First-principles data

SevenNet-l3i5 (machine-learned potential) gives HfZr2AlN4 [I-4m2] a formation enthalpy of -1.44 eV per atom. Measurements on ZnSe (F-43m) find a formation enthalpy of -160 kJ/mol, or -0.85 eV/atom (298 K, thermochemical tables). MACE-MPA-0 (machine-learned potential) predicts that zinc monoselenide [Fm-3m, no. 225] has a formation enthalpy of -0.43 eV per atom.